Calculated properties

| compound | space group | case | experimental value | method | calculated band gap E_g [eV] |
|---|---|---|---|---|---|
| rhombohedral GeSi2N4 | R3m, no. 160 | - | - | LDA | 2.37 |
| cubic ordered Al0.75In0.25P | P-43m, no. 215 | +1% strain along [001], no Poisson relaxation | - | PBE+D3(BJ) | 1.72 |
| CdCl2-type CoCl2 | R-3m | -1.6% uniaxial strain along [11-20] | unstrained CoCl2 (R-3m): optical gap 3.35 eV (single crystal, charge-transfer absorption edge) | HSE06 | 4.11 |
| hexagonal SbBa3N | P63/mmc, no. 194 | at the lattice parameters of LiBa3N | - | HSE06 | 1.16 |
| trigonal BiVS2Se2 | P3m1, no. 156 | - | - | r2SCAN+rVV10 | 0.00 |
| geikielite (MgTiO3) | R-3, no. 148 | - | band gap 3.7 eV (geikielite) | HSE06 | 5.31 |
| trigonal PdCu7In4 | P-3m1, no. 164 | +1% strain along [11-20], no Poisson relaxation | - | r²SCAN | 0.00 |
| tetragonal KAg2PS4 | I-42m, no. 121 | - | optical gap 2.92 eV (at an unstated temperature, from a Tauc plot) | r²SCAN | 1.54 |